an estimate of Ce³⁺'s light (PBEsol ΔSCF and a learned potential's force constants, scaled to measurement) gives Li2CaMgAl2N4 in P-1 an estimated E_em (Ce³⁺, 5d→4f) of 1.76 eV.
an estimate of Ce³⁺'s light (r²SCAN+U ΔSCF and a learned potential's force constants, scaled to measurement) predicts that SrMg2Al2N4 in P4/m, No. 83 (site: Sr2) has an estimated E_em (Ce³⁺, 5d→4f) of 2.06 eV.
an estimate of Ce³⁺'s light (r²SCAN+U ΔSCF and a learned potential's force constants, scaled to measurement) gives ordered LiBa0.5Sr0.5GaN2 in P2_1/c, No. 14 an estimated E_em (Ce³⁺, 5d→4f) of 1.92 eV.
an estimate of Ce³⁺'s light (r²SCAN+U ΔSCF and a learned potential's force constants, scaled to measurement) gives Cs3Y2I9 in C2/c, No. 15 an estimated E_em (Ce³⁺, 5d→4f) of 2.64 eV.